Simulation summary

GGA-PBE gives Sc2Ni3Si6 (Cmmm) a cell volume per atom of 15 Å³/atom.
r²SCAN predicts that AgIr(SO4)2 (C2/m) has a cell volume per atom of 13 Å³/atom.
r2SCAN+rVV10 predicts that Mg2CdSb2 (P3m1) has a cell volume per atom of 26 Å³/atom.
r²SCAN gives GdMoGe (P4/nmm) a cell volume per atom of 20 Å³/atom.
As measured, Tl3BS3 (P21/m) has a volume of 24.98 Å³/atom (diffraction). r²SCAN predicts that Tl3BS3 (C2/c) has a cell volume per atom of 27 Å³/atom.
r2SCAN+rVV10 gives CaTh2Ni2 (P63/mmc) a cell volume per atom of 28 Å³/atom.
r2SCAN+rVV10 gives ordered HfI0.5Cl2.5 (Amm2) a cell volume per atom of 29 Å³/atom.
GGA-PBE predicts that Sr3As2 (P-3m1) has a cell volume per atom of 34 Å³/atom.
When YMnGe (Pnma) is measured, the volume is 19.69 Å³/atom (diffraction). GGA-PBE gives YMnGe (Pnma) a cell volume per atom of 19 Å³/atom.
r2SCAN+rVV10 gives YO(OH) (Pm) a cell volume per atom of 11 Å³/atom.
r²SCAN predicts that MgMnPt2 (I4/mmm) has a cell volume per atom of 15 Å³/atom.
GGA-PBE gives Rh5Sn3 (P63/mcm) a cell volume per atom of 18 Å³/atom.